Simulation summary

Q: What does PBEsol+DMFT give for ScNi2P2 (P-3m1)?
A: The largest paramagnetic-state d-shell local moment at long times is 0.085 μB, the maximum short-time (τ = 0) d-shell moment is 1.017 μB and the quasiparticle mass enhancement factor m*/m_b is 1.190.

Q: What does r2SCANh give for Bi1 Cd1 F6 Rb1 (P312, trigonal)?
A: The calculated bandgap energy is 5.82 eV.

Q: What does DFT-LDA give for Ag1 Al1 Se2 Si1 Te2 (C2, monoclinic)?
A: The formation energy is -0.33 eV/atom.

Q: What does DFT-LDA give for Se3 Sn1 (P4/mmm, tetragonal) (remark: doubtful)?
A: The lowest zone-centre optic mode frequency (negative when imaginary) is 56.73 cm-1.

Q: What does WC give for Cd2 Mg1 S3 (P3m1, trigonal) (+3.6% biaxial strain in the (0001) plane)?
A: The electron band mass is 0.15 m_e.

Task: estimate the r2SCAN meta-GGA result for Al3 Pt2 (P-3m1, trigonal).
Answer: formation energy -1.10 eV/atom
When it is measured, the formation enthalpy is -475 kJ/mol (quoted from the de Boer and Pretorius compilations).

Task: estimate the DFT (PBEsol) result for Si5 Sn1 (I-4m2, tetragonal).
Answer: calculated bandgap energy 0.18 eV

Q: What does r2SCAN meta-GGA give for Ge8 Hf2 Lu1 Sc1 (Cm, monoclinic)?
A: The average distance between Sc and its 10 nearest neighbours is 2.932 Å and the average distance between Lu and its 10 nearest neighbours is 2.940 Å.

Q: What does r2SCAN meta-GGA give for C1 Ge1 Si2 (Fmm2, orthorhombic) (-2.4% uniaxial strain along [001])?
A: The longest Si–X distance (X = first-shell neighbor) is 1.920 Å and the strain averaged over the two transverse directions is 0.584 %.

Q: What does DFT-LDA give for Cu1 Pt8 (I4/mmm, tetragonal)?
A: The atomic volume is 14.5 A^3/atom.

Task: estimate the HSE06+D3(BJ) result for At1 Se1 (P-1, triclinic).
Answer: calculated direct gap E_g,dir 1.677 eV

Q: What does HSE06 hybrid DFT give for CdHg2ZnTe4 (P-4m2) (-1% biaxial strain in the (110) plane)?
A: The ε_⊥ (normal to the (110) plane) is 1.239 %.